| Formula | Space group | System | Method | Result | lab value |
|---|---|---|---|---|---|
| rubidium copper rhodium chloride Rb$_2$CuRhCl$_6$ | P$\bar{3}$m1 | - | r2SCAN+rVV10 | magnetic moment per atom 0.00 μB/atom | - |
| potassium lanthanum tin oxide KLaSn$_2$O$_6$ | Pmn2$_1$ | - | DFT-r2SCAN | formation energy -2.35 eV/atom | - |
| ordered Zr$_{0.5}$Ti$_{0.5}$Se$_2$ | P2/c | - | r2SCAN, of the electrons alone, at long wavelengths | refraction index 3.960; birefringence 1.498 | - |
| LaTaON$_2$ | C2 | - | DFT-r2SCAN | computed minimum direct energy gap 1.54 eV | LaTaON2 (alloy, Imma): band gap = 2.0 eV (optical measurement) |
| matlockite-type BiOBr | - | - | r2SCAN+D4 | theoretical density 7.97 g/cm3; ΔE vs. competing phases -79 meV per atom | density = 8.082 g/cm³ (tetragonal, E0_1 type) |
| TeO$_2$ | Pnma | - | DFT-r2SCAN | computed band gap 3.45 eV | TeO2 (α, P41212): optical gap = 3.75 eV |
| U2ScB6C3 | P6/mmm | - | DFT-r2SCAN | computed band gap 0.00 eV | - |
| magnesium rhodium phosphide Mg$_4$Rh$_7$P$_6$ | Im$\bar{3}$m | - | DFT-r2SCAN | volume 14.2 Å³/atom | volume = 14.18 Å³/atom (diffraction) |
| K$_3$(NO$_2$)$_2$I | C2/m | element: O | BSE on r2SCAN | energy of the first O K-edge peak below the conduction band minimum (BSE) 6.3 eV; linear dichroism in O K-edge XAS 8.859 Mb | - |
| sodium palladium arsenide Na$_6$Pd$_2$As | P$\bar{6}$2m | - | DFT-r2SCAN | formation energy -0.15 eV/atom | - |
| CaGa$_2$Br$_5$Cl | Pnma | - | r2SCAN+rVV10 | volume 29.2 Å³/atom | - |
| Rb$_2$TeSe$_2$ | Cmc2$_1$ | - | DD-r2SCANH with spin-orbit coupling | computed band gap 1.73 eV | - |
| SnCSb | P$\bar{3}$m1 | - | r2SCAN+rVV10 | magnetic moment per atom 0.00 μB/atom | - |
| sodium thorium titanium oxide Na$_2$ThTi$_3$O$_9$ | P$\bar{3}$c1 | - | DFT-r2SCAN | high-frequency dielectric constant ε$_∞$ 5.65; lowest optical phonon frequency 62 cm^-1; maximum zone-center phonon frequency with LO-TO splitting 845 cm^-1; maximum principal refractive index n$_{max}$ 2.39; max. principal BEC of Ti 8.39 e | - |
| SbOCl | C2/m | - | r2SCAN+rVV10 | volume 21.6 Å³/atom | SbOCl (P21/c): volume = 22.66 Å³/atom (diffraction) |
| Sr2(BH4)I3 | P3m1 | wavelength: 1064 | at 1064 nm, r2SCAN carried to HSE06's gap by Miller's rule | effective nonlinear optical coefficient at 1064 nm maximized over phase-matching directions 1.28 pm/V; d_eff²/n³ for phase-matched SHG at 1064 nm 0.298 pm²/V²; orientationally averaged second-order non-linear coefficient d for a 1064 nm pump 1.47 pm/V; maximum second-order NLO coefficient d with the second harmonic co-polarized with the 1064 nm pump 3.03 pm/V | - |